First-principles data

1. CoTcO4 (space group I41md): r²SCAN max. atomic moment 1.05 μ_B, saturation magnetization 0.00 T, modulus of the electron spin polarization P(EF) 0.0 %, ferromagnetic stabilization energy relative to the lowest competing magnetic order -8.6 meV per magnetic atom
2. CaFe6Ga6 (space group Immm): r²SCAN E_form -0.20 eV per atom
3. KLiS2O7 (space group P1), gap: HSE06, wavelength: 589, thickness: 500: r2SCAN with independent particles and HSE06's gap, where absorption reaches 1 per μm (remark: by direct transitions alone, 1.19 eV above the indirect gap) E(α = 1 μm⁻¹) 8.72 eV
4. Cs2MgGe4 (space group F-43m), temperature: 300, doping: 20: a relaxation time of 10 fs in r2SCAN with spin-orbit coupling doping-optimized n-type power factor at room temperature for a 10 fs scattering time 7.6 μW/(cm K²), maximum p-type power factor at room temperature (τ = 10 fs) 32.2 μW/(cm K²)
5. UCu2Ge2 (space group I4/mmm): r²SCAN max. atomic moment 2.52 μ_B, saturation magnetization 0.00 T, modulus of the electron spin polarization P(EF) 0.0 %, ferromagnetic stabilization energy relative to the lowest competing magnetic order -8 meV per magnetic atom; vs measured: ordered moment = 1.6 μB (ThCr2Si2 type, for U), saturation moment per atom = 0.176 μB
6. monoclinic SiAs: r2SCAN+rVV10 calculated density 3.74 g/cm3, energy relative to competing phases -35 meV/atom, cohesive energy 4.05 eV per atom; vs measured: density = 3.76 g/cm³
7. NbCoB2 (space group Pnma): r²SCAN max. atomic moment 1.12 μ_B, saturation magnetization 0.00 T, modulus of the electron spin polarization P(EF) 0.0 %, ferromagnetic stabilization energy relative to the lowest competing magnetic order -18.3 meV per magnetic atom
8. NaCl-type BaO: AFQMC on cohesion (with the RPA's size correction) atomisation energy per atom calculated with AFQMC 5.12 eV per atom, correlation share of E_coh 40 %; vs measured: cohesive energy = 5.04 eV per atom (with the zero-point motion left in, extrapolated to 0 K, from enthalpies of formation and atomisation)
9. CsSb2 (space group C2/m): r2SCAN+rVV10 E_form -0.45 eV per atom
10. Ca2ZrCu4 (space group R-3m): r²SCAN E_form -0.11 eV per atom
11. LiMn3VN4 (space group P-43m): r2SCAN+rVV10 average volume per atom 10.7 Å³ per atom
12. Hg3AsSe4I (space group P63mc): HSE06+D3 calculated E_gap 1.95 eV; vs measured: optical gap = 2.13 eV (taken as an indirect gap, at an unstated temperature, from a Tauc plot of absorption, on a single crystal)
13. TlOCl (space group Pmmn): optB86b-vdW E_form -0.80 eV per atom
14. CaOs2B2 (space group Fddd), spin polarization neglected: GGA-PBE calculated density 9.86 g/cm3, cohesive energy 6.47 eV per atom, Fermi-level density of states 0.61 per eV per atom
15. Cs3AcCl6 (space group R-3): GGA-PBE calculated density 2.94 g/cm3, energy relative to competing phases 10 meV/atom, cohesive energy 3.69 eV per atom
16. LiVO2F2 (space group P21/c), metal: Li, start: crystal: r²SCAN cathodic limit vs. Li 3.73 V, Q_red (first step, Li uptake) 70 mAh/g, oxidation potential vs. Li metal 4.38 V, theoretical Li capacity of the first oxidation plateau 105 mAh/g